formula & symmetry & expt. & method & result \\
\hline
Fe3B7O13F boracite & - & - & r²SCAN+U & B–O nearest-neighbor distance 1.37 Å; Fe–O nearest-neighbor distance 2.09 Å; Fe–F nearest-neighbor distance 2.13 Å \\
CH10AlFN2O6P2 & Cmcm & - & r²SCAN+rVV10 & mean Bader basin volume V_Bader of N 17.3 Å^3; mean Bader basin volume V_Bader of H 3.1 Å^3; mean Bader basin volume V_Bader of Al 3.1 Å^3; mean Bader basin volume V_Bader of C 12.8 Å^3; mean Bader basin volume V_Bader of P 3.4 Å^3; mean Bader basin volume V_Bader of O 16.8 Å^3 \\
RhFeLi4O6 & C2, monoclinic & - & r²SCAN+U & heat of formation -1.8 eV per atom \\
Co10B3Sb & Fm-3m, cubic & - & r²SCAN & Fermi-level density of states g(EF) in the presence of SOC 0.59 per eV per atom \\
Ga3PdSr2Ge4 & P-4m2, tetragonal & - & r²SCAN & dip position in the reflection spectrum 470 nm; reflectivity at the bottom of the spectral dip 49 % \\
Pd3LaO4 & Pm-3n, cubic & - & r²SCAN & density of states at the Fermi energy 0.39 per eV per atom \\
Rh3La7 & P63mc, hexagonal & - & r²SCAN & energy width ΔE of the hyperbolic window 0.00 eV; mean imaginary dielectric constant ε₂ due to interband transitions at wavelengths of 800 to 2500 nm 49 \\
RuOF3 & P212121, orthorhombic & - & r²SCAN shifted to the HSE06 gap & long-wavelength limit of the optical refractive index n∞ 2.53; ion-clamped dielectric constant 6.40; real part of the complex refractive index at 589 nm 2.96; static electronic birefringence 0.681; birefringence at 589 nm 1.145; lowest photon energy with direct absorption coefficient α_dir ≥ 1 μm⁻¹ 2.46 eV \\
PdRhZrMg & F-43m, cubic & - & r²SCAN & real part of the dielectric constant at a wavelength of 633 nm 1.6; ε″(633 nm) 10 \\
WTaB2 & Pmc21, orthorhombic & Ta0.5W0.5B (alloy, Cmcm): bulk modulus 337 GPa (radial X-ray diffraction in a diamond-anvil cell) & r²SCAN & shear modulus μ 202 GPa; Young's modulus 502 GPa; Poisson coefficient 0.25; D_calc 14.9 g/cm3; bulk modulus −V(∂P/∂V) 329 GPa; Ranganathan–Ostoja-Starzewski anisotropy index 0.17 \\
Ni2FeB & Pnma, orthorhombic & - & r²SCAN & iron site moment 2.76 μB; nickel site moment 0.33 μB; boron site moment -0.07 μB \\
Rh4TiLa2As3 & P-4m2, tetragonal & - & r²SCAN & average volume per atom 19 Å³ per atom \\
Ti6FeN4 & Cmcm, orthorhombic & - & r²SCAN & 44 component of the elastic stiffness tensor in Voigt notation 143 GPa; 55 component of the elastic stiffness tensor in Voigt notation 161 GPa; 66 component of the elastic stiffness tensor in Voigt notation 167 GPa \\
CrCeF5 & C2/c, monoclinic & - & r²SCAN+U & cerium site moment 0.95 μB; chromium site moment 3.10 μB \\
AuCo2Hf3 & P4/mmm, tetragonal & - & r²SCAN & mean Bader charge on hafnium atoms 1.41 e; mean Bader charge on cobalt atoms -1.36 e; mean Bader charge on gold atoms -1.50 e \\
Cd6ZrSc & P-6m2, hexagonal & - & r²SCAN & bare conduction-electron plasma energy Ep 3.62 eV; minimum principal-axis bare plasma energy ħω_p,min 3.49 eV; lowest-energy plasmon 11.53 eV; LSPR quality factor −ε′/ε″ (λ = 633 nm) 0.20; αs (opaque sample) 42 %; daylight transmittance of a 10 nm film 31 % \\
C8H12BGaIN4S2 & C2/m, monoclinic & - & r²SCAN+rVV10 & mean Bader basin volume V_Bader of I 52.3 Å^3 \\
FeSr2O3F & P4/nmm, tetragonal & - & r²SCAN+U & bulk modulus divided by modulus of rigidity 2.13; longitudinal speed of sound 5.94 km/s; shear sound velocity 3.19 km/s; mean sound velocity vm 3.56 km/s; Debye temperature 440 K; minimal lattice thermal conductivity (k_min) 1.2 W/m-K \\
Ba3SbAs & P21/c, monoclinic & - & r²SCAN+rVV10 & electron density-of-states effective mass 1.9 m_0; electron effective density of states (Nc) at 300 K 6.7e+19 cm⁻³; gap to the next-higher conduction band 0.00 eV; effective hole mass 1.9 m_0; hole density-of-states effective mass 5.3 m_0; valence-band effective DOS at 300 K 3.1e+20 cm⁻³ \\
thortveitite-type Ca2As2O7 & C2/m & - & r²SCAN & 46 component of the elastic stiffness tensor in Voigt notation 18.2 GPa \\
InCu2Pd6 & C2/m, monoclinic & - & r²SCAN & 4d orbital population per Pd atom (occupied states) 9.4; occupied Pd 4d band centre relative to EF -2.58 eV; 3d orbital population per Cu atom (occupied states) 9.8; occupied Cu 3d band centre relative to EF -2.11 eV; 5s orbital population per In atom (occupied states) 1.1; occupied In 5s band centre relative to EF -6.41 eV \\
YbBi2 & Cmcm & - & r²SCAN+rVV10 & occupied Bi 6p band centre relative to EF -2.83 eV \\
V6HfGe6 & P6/mmm, hexagonal & - & r²SCAN & K0 164 GPa \\
ScPdSi & Pnma & - & r²SCAN & imaginary dielectric function ε2 (interband only) at 0.5 eV 42; imaginary dielectric function ε2 (interband only) at 0.75 eV 23; imaginary dielectric function ε2 (interband only) at 1 eV 24; imaginary dielectric function ε2 (interband only) at 1.25 eV 26; imaginary dielectric function ε2 (interband only) at 1.5 eV 18; imaginary dielectric function ε2 (interband only) at 2 eV 17 \\
VN3S2Cl2 & P-1 & - & r²SCAN+rVV10 & K0 18 GPa \\
Y3Au2In4 & C2/m & - & r²SCAN & real part of the dielectric constant at a wavelength of 633 nm 0.97; ε″(633 nm) 19 \\
Zn3Sm & Pnma, orthorhombic & - & r²SCAN & CIE L* 78; CIELAB a* 2; CIELAB b* (+ yellow, − blue) 0.00; chroma (C*ab) 2 \\
AlNi2Ba & Pmmn, orthorhombic & - & r²SCAN & 5p orbital population per Ba atom (occupied states) 6.0; occupied Ba 5p band centre relative to EF -13.75 eV; 3d orbital population per Ni atom (occupied states) 9.0; occupied Ni 3d band centre relative to EF -1.61 eV; 3p orbital population per Al atom (occupied states) 2.7; occupied Al 3p band centre relative to EF -2.53 eV \\
Hf5Co2Ir & I4/mcm & - & r²SCAN & mean imaginary dielectric constant ε₂ due to interband transitions at wavelengths of 800 to 2500 nm 44 \\
Pt3RuLa6 & P21/c, monoclinic & - & r²SCAN & Fermi-level density of states g(EF) in the presence of SOC 0.61 per eV per atom; cohesive energy including spin-orbit coupling 5.29 eV per atom \\
NdPtGa & Pnma & - & r²SCAN & PDOS(EF) of neodymium 5d orbitals per eV per atom of Nd 0.62; PDOS(EF) of platinum 5d orbitals per eV per atom of Pt 0.20; PDOS(EF) of gallium 4s orbitals per eV per atom of Ga 0.043; PDOS(EF) of gallium 4p orbitals per eV per atom of Ga 0.58 \\
B3AsO6 & C2/c, monoclinic & - & r²SCAN shifted to the HSE06 gap & long-wavelength limit of the optical refractive index n∞ 1.76; ion-clamped dielectric constant 3.10; real part of the complex refractive index at 589 nm 1.78; static electronic birefringence 0.104; birefringence at 589 nm 0.112; Abbe no. 49 \\